Computed values

SevenNet-0 (machine-learned potential) gives TaPb2BiO6 (Fm-3m, cubic) a lowest optical-branch frequency at the BZ center (negative for an imaginary mode) of -198.0 1/cm.

PBE predicts that Al2NiPt (Pmn21, orthorhombic) (-2% biaxial strain in the (100) plane) has an electronic DOS in a window of about ±0.2 eV centered on the Fermi energy of 0.338 states/eV per atom, an energy difference ΔE with respect to the unstrained lattice of 7.159 meV/atom and an average in-plane normal stress (+ tensile, − compressive) of -4.395 GPa.

PBE predicts that CdTl2GeTe4 (I-42m, tetragonal) has a lowest optical-branch frequency at the BZ center (negative for an imaginary mode) of 20.51 1/cm.

Experimentally, MgGeO3 (Pbca) at ambient pressure has an optical gap of 5.68 eV (polycrystal, 295 K, diffuse reflectance). PBE gives clinopyroxene MgGeO3 (C2/c) (at 4.5 GPa) a computed direct band gap of 2.678 eV.

PET-OMat-S (machine-learned potential) gives Mg2AsI (P3m1) (-2.25% biaxial strain in the (10-10) plane) a mean atomic volume of 26.4 Å³ per atom.

PET-MAD-S 1.6+D3(BJ) (machine-learned potential) predicts that CuK5S3 (P-62m, hexagonal) (remark: without LO-TO splitting) has a highest-frequency Γ mode without LO–TO splitting of 287 1/cm.

rev-vdW-DF2 predicts that AuBiTe2 (P3m1) has an electronic DOS in a window of about ±0.2 eV centered on the Fermi energy of 0.282 states/eV per atom and a ⟨v_F⟩ of 4.225 10⁵ m/s.

PBEsol gives Sn2GeSiO8 (Pm) (+0.75% biaxial strain in the (001) plane) a mean atomic volume of 10.4 Å³ per atom.

LDA predicts that Ga3AlP3Sb (Amm2) has a Debye temperature from elastic constants of 388.2 K.

r2SCAN gives SrGa2Sn2 (Imm2) (remark: doubtful: it includes the strain energy of another functional's geometry) a formation energy per atom of -0.30 eV atom⁻¹.

When SnNiCu2 (alloy, Fm-3m) is measured, the formation enthalpy is -56.39 kJ/mol (298 K, tin solution drop calorimetry). PBEsol predicts that SnNiCu2 (Pmmn, orthorhombic) has a formation energy per atom of -0.09 eV atom⁻¹.

MACE-MPA-0 (machine-learned potential) gives ordered Cd0.2Zn0.8S0.8Se0.2 (R3m, rhombohedral) a lowest optical-branch frequency at the BZ center (negative for an imaginary mode) of 34.61 1/cm.

r2SCAN predicts that Sc4InBP6 (P3m1) has a formation energy per atom of -0.67 eV atom⁻¹.

r2SCAN predicts that ordered TiTa0.5Nb0.5N2 (R3m, rhombohedral) (+0.8% biaxial strain in the (0001) plane) has a lattice constant a of 3.067 Å, a unit-cell parameter c of 30.10 Å, a density of 8.647 g/cm3, a mean nearest-neighbour (NN) spacing of 2.148 Å, a distance from tantalum to the closest atom in its first coordination shell of 2.174 Å and a maximum first-shell bond length around tantalum of 2.189 Å.

rev-vdW-DF2 gives ZnPb2I6 (P3m1, trigonal) a density of 5.935 g/cm3, a mean nearest-neighbour (NN) spacing of 3.128 Å, a lattice constant a of 4.344 Å, a unit-cell parameter c of 21.25 Å and a Zn-site bond length averaged over the 6 nearest neighbours of 2.944 Å.

rev-vdW-DF2 predicts that ordered NaBr0.75Cl0.25 (Pm-3m, cubic) (at 1.5 GPa) has a computed band gap of 4.50 eV.

PET-OMat-S (machine-learned potential) predicts that Mo3Sb7 (Im-3m) has a mean atomic volume of 22.6 Å³ per atom.

Experiment gives CoP (MnP type, Pnma) a density of 6.24 g/cm³. r2SCAN predicts that CoP (P-6m2, hexagonal) has a density of 6.371 g/cm3, a mean nearest-neighbour (NN) spacing of 2.276 Å, a lattice constant a of 3.313 Å, a unit-cell parameter c of 2.465 Å and a closest interatomic contact involving cobalt of 2.276 Å.

PBEsol predicts that Mg2CaAs2 (P-3m1, trigonal) (+1.6% biaxial strain in the (0001) plane, other dimensions held) has a static relative permittivity of 16.6.

EAM (force field) predicts that AlCuCo (P3m1, trigonal) (remark: doubtful: it relaxed to a cell whose proportions differ from the given one's by over 8%) has an elastic constant C44 of 25.58 GPa, a polycrystalline Poisson's ratio ν (Hill average) of 0.338, a longitudinal sound speed in the polycrystalline material of 4.415 km/s, a polycrystalline shear wave velocity of 2.186 km/s and a Debye temperature from elastic constants of 309.8 K.

In the lab, CuGaO2 (R-3m) at ambient pressure shows a volume of 11.32 Å³/atom (diffraction). LDA+U predicts that CuGaO2 (R3m) (at 1.5 GPa) has a mean atomic volume of 11.2 Å³ per atom.

PBEsol predicts that HfZr2O6 (Immm) (at 4 GPa) has a mean atomic volume of 10.6 Å³ per atom.

PBEsol predicts that PdCo2RuSi8 (Pmmm, orthorhombic) (at 16 GPa) has a mean atomic volume of 12.7 Å³ per atom.

r2SCAN gives HgTi2O2 (P4mm, tetragonal) (remark: doubtful: it relaxed to a cell whose proportions differ from the given one's by over 8%) a formation energy per atom of -1.73 eV atom⁻¹.